Task: estimate the LAK result for cubic CuNb in #221.
Answer: volume 15.9 Å³ per atom

Task: estimate the PW91 result for cubic Fe$_3$Pt in #221 (remark: doubtful).
Answer: density of states within about 0.2 eV of the Fermi level 1.669 states/eV per atom and mean Fermi velocity 3.349 10⁵ m/s

Task: estimate the PBEsol result for wurtzite SZn in #186 (wurtzite-type initial configuration).
Answer: energy relative to the P63mc (form 1) structure 2.16 meV/atom

Task: estimate the optB88-vdW result for BiNZr3 in Cmcm.
Answer: density of states within about 0.2 eV of the Fermi level 0.648 states/eV per atom

Task: estimate the PBEsol result for A15 GeV$_3$ in #223 (-3% (001) biaxial strain).
Answer: density of states within about 0.2 eV of the Fermi level 1.140 states/eV per atom and mean in-plane stress, positive in tension -10.38 GPa

Task: estimate the PET-OMat-S+D3(BJ) (machine-learned potential) result for trigonal ordered W$_{0.5}$Mo$_{0.5}$S$_{1.5}$Se$_{0.5}$ in #156 (uniaxial [1-100] strain of +1.5%).
Answer: volume 18.3 Å³ per atom

Q: What does PBEsol give for luzonite Ga$_{0.75}$Al$_{0.25}$As in #215 (at a pressure of 4 GPa)?
A: The volume is 21.6 Å³ per atom.

Task: estimate the PBE+D3(BJ) result for MoReS3Se in P3m1 (+3% uniaxial strain along [1-100]).
Answer: lattice constant a 3.206 Å, lattice constant c 12.20 Å, density 7.104 g/cm³, mean distance to the nearest neighbour 2.415 Å, shortest distance from Re to its first shell of neighbours 2.360 Å and longest distance from Re to its first shell of neighbours 2.588 Å

Q: What does PBE give for hexagonal GePt$_2$ in #194?
A: The density is 16.01 g/cm³, the mean distance to the nearest neighbour is 2.594 Å, the lattice constant a is 4.235 Å, the lattice constant c is 6.179 Å and the mean distance from the Pt site to its first shell of neighbours is 2.870 Å.

Q: What does TPSS give for cubic AgBa$_2$Sb in #225 (+3% (001) biaxial strain) (remark: without LO-TO splitting)?
A: The highest zone-center phonon frequency is 85 cm⁻¹.

Task: estimate the PBE0@PBE result for trigonal HfSSe in #156 (+1% (0001) biaxial strain).
Answer: theoretical smallest direct gap 3.254 eV

Task: estimate the PBE result for rhombohedral ordered In$_{0.5}$GaAl$_{0.5}$O$_3$ in #146.
Answer: theoretical smallest direct gap 2.795 eV

Q: What does MACE-MPA-0 (machine-learned potential) give for an atomically thin sheet of AsCl$_2$PSn$_2$?
A: The formation energy is -0.42 eV per atom.

Q: What does PBEsol give for rhombohedral AlAsBBi in #160?
A: The formation energy is 0.20 eV per atom.

Task: estimate the PBE result for hexagonal CW in #187.
Answer: volume 10.5 Å³ per atom
Measurements on it find a volume of 10.38 Å³/atom (diffraction).

Q: What does PBEsol give for CoSi in Pm-3m (on the lattice of OsSi)?
A: The density of states within about 0.2 eV of the Fermi level is 0.727 states/eV per atom, the spin polarisation near the Fermi level is -48.67 % and the largest spin moment on one atom is 0.821 μB.

Task: estimate the PET-OMat-S (machine-learned potential) result for orthorhombic CoCu in #67.
Answer: volume 11.4 Å³ per atom

Q: What does PET-OMAD-S (machine-learned potential) give for hexagonal B$_2$NP in #187 (remark: doubtful: it includes the strain energy of another functional's geometry)?
A: The formation energy is 0.15 eV per atom.

Q: What does MACE-MPA-0 (machine-learned potential) give for cubic BaO$_3$Ta in #221 (-2% (111) biaxial strain)?
A: The volume is 13.9 Å³ per atom.

Task: estimate the PBE result for Hf3TiO8 in Cmmm.
Answer: volume 10.6 Å³ per atom

Q: What does LDA give for tetragonal B$_8$C$_4$LaY in #139?
A: The density of states within about 0.4 eV of the Fermi level is 0.271 states/eV per atom.

Q: What does PBEsol give for an atomically thin sheet of ClOTi (strained -1.2% along both in-plane axes)?
A: The density of states within about 0.2 eV of the Fermi level is 0.476 states/eV per atom, the energy relative to the unstrained cell is 3.433 meV/atom and the mean in-plane stress, positive in tension is -1.834 N/m.

Task: estimate the CHGNet 0.3.0+D3(BJ) (machine-learned potential) result for wurtzite AlN (+0.8% (10-10) biaxial strain).
Answer: volume 10.5 Å³ per atom
Experiment gives unstrained AlN (P63mc) a volume of 10.43 Å³/atom (diffraction).

Task: estimate the PBEsol result for cubic LiSr in #221.
Answer: volume 36.9 Å³ per atom

Q: What does SevenNet-l3i5+D3(BJ) (machine-learned potential) give for In2PAs in P-4m2?
A: The elastic constant C44 is 32.39 GPa, the Poisson's ratio (Hill average) is 0.300, the Vickers hardness (empirical estimate) is 4.224 GPa, the longitudinal speed of sound in a polycrystal is 4.357 km/s, the transverse speed of sound in a polycrystal is 2.331 km/s and the elastic Debye temperature is 258.2 K.

Task: estimate the GW (G0W0 from PBE) result for hexagonal Cl$_3$La (-2.4% (0001) biaxial strain).
Answer: theoretical smallest direct gap 7.195 eV
Measurements on unstrained Cl3La (P63/m) find a band gap of 7.0 eV.

Task: estimate the MACE-MPA-0 (machine-learned potential) result for DyNbO4 in I41/amd.
Answer: volume 15.1 Å³ per atom

Q: What does PBE give for CdGe2Br6 in P-3m1 (remark: doubtful: it includes the strain energy of another functional's geometry)?
A: The formation energy is -0.77 eV per atom.

Q: What does PBE give for 2H-Si$_{0.5}$Ge$_{0.5}$?
A: The theoretical smallest direct gap is 0.545 eV.

Task: estimate the PBE result for monoclinic Al$_2$Ga$_3$InN$_6$ in #8 (+1% (001) biaxial strain).
Answer: lattice constant a 12.09 Å, lattice constant b 3.272 Å, lattice constant c 7.663 Å, density 5.247 g/cm³, mean distance to the nearest neighbour 1.948 Å and shortest distance from Ga to its first shell of neighbours 1.939 Å

Task: estimate the HSEsol result for an atomically thin sheet of GeSe.
Answer: theoretical band gap 1.22 eV

Task: estimate the r2SCAN result for Al3PAsSb in P3m1.
Answer: elastic constant C13 35.76 GPa, elastic constant C33 147.3 GPa, elastic constant C44 36.19 GPa, Poisson's ratio (Hill average) 0.255, Vickers hardness (empirical estimate) 6.272 GPa and longitudinal speed of sound in a polycrystal 5.975 km/s